Calculated properties

formula, symmetry, case, functional, remark, result, observed
Ca2SiO4, R-3, -, r2SCAN, -, B_0 65 GPa, Ca2SiO4 (P21/c): bulk modulus 103 GPa (powder)
RbNbOBr4, C2, -, HSE06, -, theoretical bandgap energy 2.9 eV, -
Ba2Pt(OH)2S2, C2/m, -, r2SCAN, -, shear modulus 17 GPa; Young's modulus E 46 GPa, -
Na7TlCl8, Fm-3m, -, r2SCAN+rVV10, -, shear modulus 15 GPa; Young's modulus E 38 GPa, -
Li3NbSe4, Pna21, (301) surface, r2SCAN+rVV10, may be polar, surface energy per unit area 0.4 J/m^2, -
Ta3Co3GaSiAs, P212121, -, r2SCAN, -, B_0 234 GPa, -
(111) NiPtGe2 surface, Pmn21, spin-restricted, r2SCAN, -, surface energy per unit area 1.3 J/m^2, -
chalcopyrite CdSiAs2, I-42d, "(110) surface, against: TiO2", "band alignment (HSE06, as a correction to r2SCAN+rVV10)", -, "ΔE_c vs rutile TiO2 (HSE06, most stable face) 1.13 eV; VBO relative to rutile TiO2 (HSE06, positive for a VBM below that of the rutile) -3.01 eV; HSE06 barrier height min(Φ_e, Φ_h) from TiO2 (rutile) -3.01 eV", -
Er2RhSi3, Fddd, -, r2SCAN, -, volume 19 Å^3/atom, Er2RhSi3 (P-62c): volume 18.24 Å³/atom (diffraction)
CdSiN2, Pna21, -, r2SCAN, -, ΔE_f -0.7 eV atom⁻¹, -
NbO(PO4), P4/n, -, r2SCAN, -, density 4.00 g/cm³; decomposition energy ΔE_d (compound minus competing phases) -37 meV atom⁻¹; E_coh 6.12 eV atom⁻¹, -
(10-10) MgReCN surface, P63mc, -, r2SCAN+rVV10, -, work function Φ 4.3 eV, -